Simulation summary

The (010) surface plane of TiGeSi (P21/c) (7.3 Å slab) was studied in PBEsol, where its specific surface energy equals 2.1 J/m². The (110) surface of beta-LiAl (Fd-3m) (11.2 Å film) was studied in r2SCAN, where its work function equals 4.1 eV. LaSi2NbO8 (I-4m2) was studied in MACE-MPA-0 (machine-learned potential), where its incompressibility equals 163 GPa. Experiment gives BaO (Fm-3m) an electron affinity of 0.57 eV. The (110) surface plane of rocksalt BaO (7.9 Å slab) was studied in PBE, where its EA equals 1.1 eV. Within LDA, the (100) surface plane of YTeF (P4/nmm) (6.1 Å slab) is found to have an EA of 3.1 eV. Experiment gives bulk GeS0.5Se0.5 (alloy, Pnma) a band gap of 1.38 eV (polarised absorption and photoreflectance). Within optB88-vdW, a sheet of ordered GeS0.5Se0.5 (P21/m) (1 layer thick) is found to have a calculated E_gap of 1.4 eV. A neutral missing Ge atom (next to 1 C) in Ge3C (P63mc) (32-atom host supercell, Ge-rich regime) was studied in r2SCAN (remark: doubtful: it includes the strain energy of another functional's geometry), where its formation energy E_f equals 0.4 eV. Within PET-OMAD-S (machine-learned potential), MoGeSi (I4mm) is found to have a V/N of 14 A^3/atom. Within PBE, Ga2AsSb (P3m1) is found to have a V/N of 27 A^3/atom. Within PBEsol, Sn substituting for Sb in ZnSb2O4 (P42/mbc) (1 in 8) is found to have a calculated maximum gap around the Fermi energy of 1.468 eV and a calculated gap between the highest occupied and lowest unoccupied levels of 0.077 eV. Within LDA, the (10-10) surface plane of RbC8 (P6/mmm) (12.9 Å slab) is found to have a specific surface energy of 3.1 J/m². Within PBEsol, the (110) surface plane of CrTiN2 (P4/mmm) (8.3 Å slab) is found to have a specific surface energy of 1.4 J/m². A neutral In antisite on the Al site in ordered CuIn0.5Al0.5O2 (P2/m) (supercell size: 32 atoms, reference: pure elements) was studied in vdW-DF, where its formation energy E_f equals 3.8 eV. When NbPS (Immm) is measured, the volume is 16.08 Å³/atom (diffraction). Within r2SCAN, NbPS (Immm) is found to have a V/N of 16 A^3/atom. ordered Si0.5Ge2.5N4 (Pm) was studied in PBEsol, where its lattice parameter a equals 7.973 angstrom, its unit-cell parameter b equals 3.054 angstrom and its unit-cell edge length c equals 7.988 angstrom. A Hg dopant on a Ga site in ordered CuIn0.5Ga0.5O2 (P-3m1) (1 out of 4) was studied in PBE, where its calculated maximum gap around the Fermi energy equals 0.427 eV and its calculated gap between the highest occupied and lowest unoccupied levels equals 0.000 eV. RuNiGeSi (Pmn21) was studied in r2SCAN, where its calculated E_gap equals 0.0 eV. Within rSCAN, the (0001) surface of α-Ga2O3 (R-3c) (6.8 Å film) is found to have an ionization potential (IP) of 7.6 eV. Within HSE06@PBE, the (110) surface plane of ordered In0.5Al0.5Sb (I-42d) (9.0 Å slab) is found to have a calculated minimum direct band gap of 1.713 eV. Within PBE, the (001) surface plane of Al2SiO5 (Cmcm) (9.1 Å slab) (remark: doubtful: it includes the strain energy of another functional's geometry) is found to have a specific surface energy of 1.2 J/m². A sheet of ordered Hf0.75Ti0.25S2 (P-3m1) (2-layer) was studied in HSE06, where its calculated E_gap equals 1.4 eV. The (110) surface plane of L10 NiFe (5.2 Å slab) was studied in PBEsol, where its specific surface energy equals 2.7 J/m². Cd substituting for Zn (site 2 of 3) in Mg2Zn3O5 (R3m) (1 in 9) was studied in PET-OMat-S (machine-learned potential), where its substitutional energy equals 1.1 eV. Within HSE03, SnC (P63mc) is found to have a calculated maximum gap around the Fermi energy of 1.611 eV and a calculated gap between the highest occupied and lowest unoccupied levels of 1.611 eV.